Simulation summary

| Compound | Space group | System | measured | Method | Remark | Electron affinity [eV] |
|---|---|---|---|---|---|---|
| LiCaAlF6 | P312 | (11-20) surface, 5.0 Å film | - | PBE0@PBE | - | 1.43 |
| monoclinic ordered MoTe1.5S0.5 | Cm, #8 | freestanding sheet, 1-layer | - | LDA | doubtful | 4.38 |
| rhombohedral ordered In0.5Ga0.5S | R3m, #160 | freestanding sheet, 1-layer | - | r2SCAN+D4 | doubtful | 4.36 |
| zincblende gallium phosphide(110) | F-43m, #216 | 5.8 Å thick | electron affinity = 3.45 eV (single crystal, (110) face, cleaved surface, approximate preliminary value, photoemission) | PBE | - | 4.90 |
| rhombohedral ordered Cd0.5Zn0.5Se0.5Te0.5(11-20) | R3m, #160 | 4.4 Å thick | - | HSE06@PBE | - | 3.33 |
| 2H-CuScO2 | P63/mmc | (11-20) surface, 8.0 Å film | - | PBE | - | 1.80 |
| trigonal CdH2O2 | P-3m1, #164 | freestanding sheet, 3L | - | optB88-vdW | - | 2.66 |
| alpha-germanium monosulfide | - | freestanding sheet, 3L | GeS (Pnma): electron affinity = 4.11 eV (photoemission ionisation energy minus band gap) | HSE06@PBE | - | 3.31 |
| monoclinic NbVO5(010) | Cm, #8 | 9.3 Å thick | - | LDA | - | 5.31 |
| ordered In0.5Ga0.5N | - | slab cut parallel to the (11-20) plane, thickness t ≈ 8 Å (ordered-cell indices), Bi substitution at the outermost In sites | - | HSE06@PBE | - | 2.97 |
| YTaO4 | P21 | (100) surface, 5.1 Å film | - | PBEsol | - | 3.81 |
| orthorhombic HInO2(100) | Pmn21, #31 | 6.6 Å thick | - | HSE06@PBE | - | 4.72 |
| HgTe | F-43m | (110) surface, 11.7 Å film | HgTe (F-43m): electron affinity = 5.5 eV | HSE06 | - | 4.44 |
| monoclinic ordered MoS1.5Se0.5 | Cm, #8 | freestanding sheet, 1-layer | - | vdW-DF | doubtful | 4.12 |
| wurtzite beryllium oxide(10-10) | P63mc, #186 | 4.7 Å thick | BeO (P63mc): electron affinity = 1.5 eV | LDA | - | 1.71 |
| monoclinic Pb3SnO4 | Pm, #6 | freestanding sheet, 2L | - | rev-vdW-DF2 | doubtful | 3.49 |
| trigonal GaBNSb(11-20) | P3m1, #156 | 3.4 Å thick | - | PBEsol | - | 3.33 |
| BiSb3SeS3Te2 | - | freestanding sheet | - | PBEsol | doubtful | 4.80 |
| monoclinic Al6P4SbAs(010) | Cm, #8 | 17.9 Å thick | - | PBEsol | - | 4.57 |
| cubic Mg2OsH6(111) | Fm-3m, #225 | 15.3 Å thick | - | PBE | - | 1.84 |
| monoclinic GeSi2N4(010) | P21/m, #11 | 7.4 Å thick | - | HSE06@PBE | - | 4.38 |
| Sn2SeS3 | - | neutral S vacancy in a sheet, 36-atom cell | - | PBEsol | doubtful | 5.33 |
| rhombohedral PbSnSSe(11-20) | R3m, #160 | 8.4 Å thick | - | vdW-DF-cx | - | 3.50 |
| ZnSb2O6 | P42/mnm | (001) surface, 18.7 Å film | - | HSE06@PBE | - | 6.10 |
| wurtzite cadmium telluride(10-10) | - | 4.0 Å thick | CdTe (cubic, F-43m): electron affinity = 4.28 eV | PBE | - | 3.68 |
| AlN (aluminum nitride) | - | slab cut parallel to the (110) plane, film thickness ~11 Å | - | PBEsol | - | 3.06 |
| rhombohedral Sb2SeTe2 | R3m, #160 | freestanding sheet, 3L | - | PBE+D3(BJ) | doubtful | 4.07 |
| Zr2Se3S | Cm | sheet, 1 layer | - | PBE0@PBE | - | 4.52 |
| monoclinic ordered As2S1.5Se1.5 | Cm, #8 | freestanding sheet, 2L | - | PBEsol+D3(BJ) | doubtful | 4.56 |
| GeSiO4 | P2/c | (001) surface, 4.7 Å film | - | vdW-DF-C09 | - | 4.33 |
| monoclinic ordered Sn0.5Ge0.25Si0.25(110) | C2/m, #12 | 6.1 Å thick hydrogen-passivated film | - | r²SCAN | - | 3.44 |
| trigonal In2AlNSb2(11-20) | P3m1, #156 | 4.1 Å thick | - | PBEsol | - | 3.68 |